At the hybrid DFT (HSE06) level, orthorhombic intermetallic Cu$_{2}$Au$_{6}$In (Immm, No. 71) shows a calculated VBM–CBM gap of 0.0 eV.

At the rev-vdW-DF2 level, δ-GaSe (+3.6% shear strain between [11-20] and [0001]) shows a hole effective mass (harmonic mean over directions) of 0.191 m0, a total energy per atom referenced to zero strain of 0.870 meV/atom and a shearing stress of 0.310 GPa. When GaSe (P63mc) is measured, the hole mass is 1.17 m_e (film, 3 layers, in the basal plane, room-temperature ARPES).

At the DFT-PBEsol level, orthorhombic intermetallic Mn$_{4}$CoNi$_{3}$ (Fmm2, No. 42) shows an E$_{form}$ of -0.1 eV atom⁻¹.

According to DFT (LDA), trigonal ScPbIO$_{6}$ (P312, No. 149) has a calculated direct gap E$_{g}$,dir of 1.038 eV.

According to DFT-PBEsol, Ta3NbCo8Ga4 (Pm-3m) (no spin) has a V/N of 13 Å^3/atom.

According to DFT (r2SCAN), V4Cd5O12 (C2/c) has a V/N of 12 Å^3/atom.

According to hybrid DFT (HSE06), trigonal CdHgSSe (P3m1, No. 156) (-0.8% biaxial strain in the (0001) plane) has a calculated direct gap E$_{g}$,dir of 0.746 eV.

According to AM05, Cs2NaMnH6 (P-3m1) (-3% biaxial strain in the (0001) plane) has a net magnetization of 0.2 Bohr magnetons per atom.

According to mBJ, monoclinic ordered Si$_{0.5}$Ge$_{2.5}$N$_{4}$ (Pm, No. 6) (+1.8% shear strain between [001] and [010]) has an electron band mass of 0.33 m0.

According to DFT (r2SCAN), orthorhombic Au$_{2}$CuAlTe$_{4}$ (gold copper aluminum telluride) (Aem2, No. 39) (at 0.5 GPa) has a V/N of 28 Å^3/atom.

At the DFT-PBEsol level, orthorhombic MgHfTiO$_{5}$ (magnesium hafnium titanium oxide) (Cmc2$_{1}$, No. 36) (+0.8% biaxial strain in the (001) plane) shows a V/N of 12 Å^3/atom.

At the DFT-PBEsol level, orthorhombic intermetallic Cr$_{3}$Co$_{13}$ (Amm2, No. 38) (remark: doubtful) shows a mean density of states in a window of roughly ±0.4 eV centred on E$_{F}$ of 1.436 states/eV per atom, a spin polarization ratio near the Fermi energy of -17.21 % and a maximum atom-resolved spin moment of 1.414 μB.

According to DFT (r2SCAN), hexagonal intermetallic Nb$_{2}$Cu$_{3}$Al (P6$_{3}$/mmc, No. 194) has a net magnetization of 0.3 Bohr magnetons per atom.

At the SevenNet-0 (machine-learned potential) level, rhombohedral Mg$_{3}$Hg$_{4}$Se$_{2}$Te$_{5}$ (R3m, No. 160) shows a shear modulus (VRH average) of 10.02 GPa, a Hill Young's modulus E$_{H}$ of 27.45 GPa, an elastic stiffness constant C$_{11}$ of 48.19 GPa, an elastic stiffness constant C$_{12}$ of 27.36 GPa, an elastic stiffness constant C$_{13}$ of 26.45 GPa and an elastic stiffness constant C$_{33}$ of 60.78 GPa.

At the HSE12s+SOC level, trigonal intermetallic Mg$_{3}$Pd$_{4}$Ga$_{2}$ (P-3m1, No. 164) shows a calculated VBM–CBM gap of 0.0 eV.

According to TASK, rhombohedral ordered In$_{0.75}$Ga$_{0.25}$P (R-3m, No. 166) has a calculated VBM–CBM gap of 0.0 eV. In the lab, In0.75Ga0.25P (P63mc) shows a band gap of 1.6 eV (nanostructure, 10 K, photoluminescence assigned to band-to-band emission).

At the r2SCAN+D3(BJ) level, triclinic C$_{9}$H$_{5}$N (P-1, No. 2) (+0.75% biaxial strain in the (001) plane) shows an electron band mass of 2.05 m0.

According to PET-OMat-S (machine-learned potential), tetragonal CaCrMnP$_{2}$ (calcium chromium manganese phosphide) (I-4m2, No. 119) has an elastic stiffness constant C$_{44}$ of 71.26 GPa, a Hill-averaged Poisson ratio of 0.135, a longitudinal acoustic velocity (polycrystalline average) of 5.364 km s⁻¹, a v$_{t}$ (polycrystal) of 3.484 km s⁻¹ and a Debye temperature Θ$_{D}$ from the average sound velocity of 453.4 K.

At the MACE-MPA-0 (machine-learned potential) level, InAl3N2As2 (Cm) (at 1.5 GPa) (remark: doubtful: it relaxed to a cell whose proportions differ from the given one's by over 8%) shows a V/N of 17 Å^3/atom.

According to DFT (r2SCAN), trigonal Ti$_{3}$Si$_{5}$C$_{8}$ (P3m1, No. 156) has an electron band mass of 0.53 m0.

At the r2SCAN+D3(BJ)-ATM+SOC level, Zr6GaP2 (P-62m) (+3% biaxial strain in the (0001) plane) shows a V/N of 20 Å^3/atom.

At the TM level, Sc2TiO3 (P-3m1) (on the lattice of Sc2TiN3) shows a calculated VBM–CBM gap of 0.0 eV.

At the MGGAC level, LiZrRhSn (F-43m) shows a calculated direct gap E$_{g}$,dir of 2.007 eV.

At the HSE12s level, hexagonal intermetallic Ti$_{5}$Ta (P-62m, No. 189) (+1.2% uniaxial strain along [0001]) shows a mean density of states in a window of roughly ±0.2 eV centred on E$_{F}$ of 1.027 states/eV per atom, a total energy per atom referenced to zero strain of 1.933 meV/atom and a uniaxial stress σ (positive in tension) of 2.918 GPa.

At the DFT-PBEsol level, a nanosheet of InSbSiTe$_{4}$ (on the lattice of InSbGeTe4) (remark: doubtful) shows a valence band maximum below the vacuum level of 4.5 eV.

According to MVS, orthorhombic intermetallic RuCo$_{4}$Ni (Amm2, No. 38) has a net magnetization of 1.4 Bohr magnetons per atom.

According to HSE12s, Sr4ZnCdPb4O2S12 (P-4) has a bulk modulus B of 40 GPa.

According to HISS, orthorhombic Ta$_{3}$Co$_{4}$Ge$_{2}$Si$_{2}$ (Immm, No. 71) has a calculated VBM–CBM gap of 0.0 eV.

At the DFT-PBEsol level, tetragonal intermetallic Ru$_{2}$Co$_{5}$Ni (I4/mmm, No. 139) shows an E$_{form}$ of 0.1 eV atom⁻¹.

At the DFT-PBEsol level, rhombohedral intermetallic Sc$_{4}$NiPt$_{2}$Cu (R-3m, No. 166) shows a mean density of states in a window of roughly ±0.2 eV centred on E$_{F}$ of 0.646 states/eV per atom.

At the OFR2 level, tetragonal SrPdSb$_{3}$ (strontium palladium antimonide) (I4mm, No. 107) shows a calculated VBM–CBM gap of 0.0 eV.

At the HISS level, orthorhombic Ca$_{2}$ZrSnO$_{6}$ (calcium zirconium tin oxide) (Pmm2, No. 25) shows a calculated direct gap E$_{g}$,dir of 5.848 eV.